Computed values

When Cr3Sb4O6F6 (space group I23) is calculated with DFT (PBE), the volume per atom is 15 Å³/atom. We ran HSEsol on Ba₃Li₄As₄ (space group Immm) and found that its computed energy band gap is 0.4 eV. When CoV (space group Pm3̄m) is calculated with DFT (r2SCAN), the ΔHf is -0.2 eV per atom. When Rh₃Zr₅Hf (space group Fmmm) is calculated with DFT (r2SCAN), the net magnetic moment μ is 0.0 Bohr magnetons per atom. When Ir₂Mg₃Sr (space group P6/mmm) is calculated with DFT (r2SCAN), the computed energy band gap is 0.0 eV. When Sr4MnO5 (space group C2) is calculated with r2SCAN+U, the largest atomic magnetic moment is 4.15 μ_B, the magnetization is 0.00 T and the energy of the lowest non-ferromagnetic order relative to the ferromagnetic state is -53.7 meV per magnetic atom. We ran DFT (r2SCAN) on VTi₂CrO₈ (space group C2) and found that its net magnetic moment μ is 0.0 Bohr magnetons per atom. We ran DFT (r2SCAN) on HfTaC2 (space group R-3m) and found that its rigidity modulus is 220.2 GPa and its E is 528 GPa. In the lab, HfTaC2 (alloy, Fm-3m) shows a Young's modulus of 549 GPa (95.7% dense). When SrCuScTe2Se (space group Cmcm) is calculated with hybrid DFT (HSE06), the computed energy band gap is 1.1 eV. When SrLi₂Cl₄ (space group Ama2) is calculated with DFT (PBE), the density is 2.43 g/cc, the energy relative to competing phases is 33 meV/atom and the atomization energy per atom is 3.63 eV per atom. When VLiF₃ (space group R32) is calculated with DFT (r2SCAN), the density is 3.60 g/cc, the energy relative to competing phases is 32 meV/atom and the atomization energy per atom is 4.84 eV per atom. When In₂Ba₃O₅Cl₂ (space group I4/mmm) is calculated with DFT (r2SCAN), the ΔHf is -2.5 eV per atom. We ran DFT (r2SCAN) on AlYbB₄ (space group Cmmm) and found that its volume per atom is 10 Å³/atom. As measured, AlYbB4 (Pbam) has a volume of 9.93 Å³/atom (298 K, diffraction). We ran DFT (r2SCAN) on Cs3Al2F9 (space group R-3m) and found that its volume per atom is 16 Å³/atom. As measured, Cs3Al2F9 (P63/mmc) has a volume of 17.80 Å³/atom (295 K, diffraction). We ran DFT (r2SCAN) on Gd2Ta9Os9 (space group I4/m) and found that its volume per atom is 17 Å³/atom. When Ba₂O₃ (space group P4/mmm) is calculated with G0W0 from HSE06, the minimum direct energy gap Eg from HSE06-based G₀W₀ is 3.77 eV and the minimum direct gap minus fundamental gap (G0W0 on HSE06) is 0.31 eV.